First-principles data

Compound  Space group  System  Theory  Remark  Result  expt.
Ga3B3N4Sb2  P3m1, No. 156  -  optB88-vdW  doubtful: it includes the strain energy of another functional's geometry  formation energy 0.25 eV per atom  -
NaBaGaF6  P312  -  PET-MAD-S 1.6 (machine-learned potential)  -  elastic constant C44 31.80 GPa  -
Y2AlVO7  Cm, No. 8  -  GGA-PBE  -  formation energy -3.13 eV per atom  -
lithium vanadium disulfide  C2/m, No. 12  -  GGA-PBEsol  -  density 3.504 g/cm³; mean distance to the nearest neighbour 2.410 Å; lattice constant a 5.748 Å; lattice constant b 3.291 Å; lattice constant c 6.112 Å; β of the conventional cell 90.09 °  -
antimony selenide  C2/m, No. 12  -  r²SCAN+D3(BJ)  -  volume 28.1 Å³ per atom  Sb2Se3 (Pnma): volume = 26.92 Å³/atom (diffraction)
GaFe3O6  R3, No. 146  -  SevenNet-0 (machine-learned potential)  -  lowest optical phonon at the zone centre (negative if imaginary) 137.2 cm⁻¹  -
SbNbC2  -  sheet, +2.4% uniaxial strain in its plane, at right angles to a shortest lattice vector  GGA-PBEsol  -  electron effective mass 0.28 electron masses  -
GeSi2N4  Imma, No. 74  -1.6% biaxial strain in the (001) plane  MACE-MPA-0 (machine-learned potential)  -  energy relative to the unstrained cell 8.647 meV/atom; mean in-plane stress, positive in tension -9.856 GPa  -
NaLiAl2O4  Pc, No. 7  +1% biaxial strain in the (100) plane  GGA-PBE  -  longest distance from Al to its first shell of neighbours 1.813 Å; strain normal to the (100) plane -0.554 %  -
ordered Si0.875Ge0.125  P-43m, No. 215  -  GFN1-xTB (tight binding)  -  Poisson's ratio (Hill average) 0.269; Vickers hardness (empirical estimate) 6.754 GPa; longitudinal speed of sound in a polycrystal 7.515 km/s; transverse speed of sound in a polycrystal 4.223 km/s; elastic Debye temperature 497.2 K  -
ordered Cd0.5Hg0.5Se  P-4m2, No. 115  -  GGA-PBEsol  -  formation energy -0.38 eV per atom  -
wurtzite CdO  P63mc  -  r²SCAN  -  theoretical band gap 0.16 eV  CdO (Fm-3m): optical gap = 2.5 eV (direct)
AlBN2  P3m1  at 4 GPa  GW (G₀W₀@PBE)  -  theoretical band gap 5.59 eV  -
GaAlO3  R3, No. 146  +0.75% biaxial strain in the (0001) plane  GGA-PBE  -  theoretical band gap 3.47 eV  GaAlO3 (alloy, R-3c): band gap = 6.45 eV (film, XPS energy-loss onset)
hexagonal perovskite rubidium nickel chloride  -  +1% uniaxial strain along [0001]  PBE+U  -  largest spin moment on one atom 1.687 μB  unstrained RbNiCl3 (P63/mmc): ordered moment = 1.3 μB (for Ni, neutron diffraction)
HfSSe  P3m1, No. 156  -  GW (G₀W₀@PBE)  -  theoretical band gap 1.42 eV  -
Co2NiIn  I4/mmm, No. 139  -  GGA-PBE  -  density of states within about 0.2 eV of the Fermi level 1.346 states/eV per atom; mean Fermi velocity 2.223 10⁵ m/s; spin polarisation near the Fermi level -73.99 %; largest spin moment on one atom 1.532 μB  -
Mn2PBr  P3m1, No. 156  -  revTPSS  -  magnetic moment 0.03 μB per atom  -
rhombohedral KNbO3  R3m  -2.4% uniaxial strain along [11-20]  optB88-vdW  -  volume 13.1 Å³ per atom  unstrained KNbO3 (P4mm): volume = 12.98 Å³/atom (diffraction)
pyrophanite (manganese titanate)  R-3, No. 148  -3% biaxial strain in the (0001) plane  r²SCAN  -  theoretical smallest direct gap 1.829 eV  -
CsKGe2Cl6  P4/mmm, No. 123  -  GGA-PBEsol  -  volume 27.6 Å³ per atom  -
Sn6ZnS7  I-4m2, No. 119  -  LDA  -  volume 26.0 Å³ per atom  -
In3As2Sb  P3m1, No. 156  -1.5% uniaxial strain along [11-20]  GGA-PBEsol  -  lattice constant a 4.416 Å; lattice constant c 10.84 Å; density 5.651 g/cm³; mean distance to the nearest neighbour 2.661 Å; shortest distance from Sb to its first shell of neighbours 2.757 Å; longest distance from Sb to its first shell of neighbours 2.818 Å  -
rock-salt hafnium carbide  -  -  LDA  -  volume 12.0 Å³ per atom  -